formula & space group & case & method & remark & computed minimum direct energy gap [eV] & measured \\
\hline
AlGa2As3 (aluminum gallium arsenide) & Cmc2_1 & (010) face, thickness t = 6.9 Å & HSE06@PBE & - & 2.113 & - \\
B1 PbS(001) & - & thickness t = 11.8 Å & HSE06@PBE & - & 1.641 & bulk PbS (rocksalt, Fm-3m): smallest direct gap = 0.41 eV (300 K) \\
B1 NaI(001) & - & thickness t = 12.8 Å & HSE06 & - & 4.779 & bulk NaI (Fm-3m): band gap = 5.9 eV (at an uncertain temperature) \\
SnGe4Se2Te3(010) & Cm & thickness t = 4.1 Å & rSCAN & doubtful & 0.856 & - \\
MoO2Br2 & Cc & sheet, 1 layer & HSE06@PBE & - & 2.440 & - \\
pyrite-type ZnSe2(110) & Pa-3 & thickness t = 6.7 Å & LDA & - & 0.668 & - \\
rhombohedral CdSnO3(0001) & - & thickness t = 15.0 Å & vdW-DF2 & - & 1.452 & bulk CdSnO3 (ilmenite, R-3): band gap = 3.07 eV \\
ZnSnO3 & C2/m & (100) surface, 19.0 Å film & HSE06@PBE & - & 2.266 & bulk ZnSnO3 (R-3): optical gap = 3.7 eV (at an unstated temperature, by optical absorption) \\
Ge2N2O(110) & Cmc2_1 & thickness t = 9.8 Å & HSE06@PBE & - & 3.488 & - \\
InP (indium phosphide) & - & (110) face, thickness t = 6.3 Å & PBE & - & 1.151 & bulk InP (cubic (-43m), F-43m): band gap = 1.35 eV \\
PbBr2 (lead bromide) & R-3m & 2D sheet, 3L & rev-vdW-DF2 & - & 2.603 & bulk PbBr2 (Pnma): optical gap = 3.97 eV (8 K, polarized reflectance) \\
GaAl2P3 (gallium aluminum phosphide) & Cc & (010) face, thickness t = 5.8 Å & optB88-vdW & - & 0.475 & - \\
tetragonal SiS2 & I-42d & (110) surface, 12.0 Å film & PBEsol & - & 2.466 & - \\
BaSrZnAs2 (barium strontium zinc arsenide) & P3m1 & (11-20) face, thickness t = 4.4 Å & LDA & - & 0.335 & - \\
fluorite-type SrF2(111) & - & thickness t = 10.1 Å & PBEsol+D3(BJ) & - & 6.399 & - \\
Sn2SSe & Amm2 & - & r²SCAN+rVV10 & doubtful: the k-points may have missed a band edge, or a crossing of bands & 1.019 & - \\
PbCdSeTe & R3m & (11-20) surface, 8.7 Å film & HSE06@PBE & - & 2.387 & - \\
TiO2 (titanium oxide) & - & thin (001)-oriented layer, t ≈ 9 Å, outermost O atoms replaced with S & HSE06 & - & 3.341 & - \\
GeSb2Se4 & R3m & - & LDA & - & 0.310 & - \\
CdZn3O4 (cadmium zinc oxide) & P3m1 & - & r²SCAN+D3(BJ) & - & 0.578 & CdZn3O4 (alloy, P63mc): band gap = 2.46 eV (film, near-band-edge luminescence) \\
AlBAs2 & - & (11-20) film, about 9 Å thick ({110} on the underlying cubic axes), with P for the outermost As & WC & - & 0.777 & - \\
matlockite-type CaHBr & - & 2D sheet, 1 ML & PBE+D3 & - & 4.256 & - \\
TlGaSeTe & R3m & 2D sheet, 2L & r²SCAN+D3(BJ) & - & 0.736 & - \\
BaSrHfZrO6 & I-4 & - & PBEsol & - & 3.647 & - \\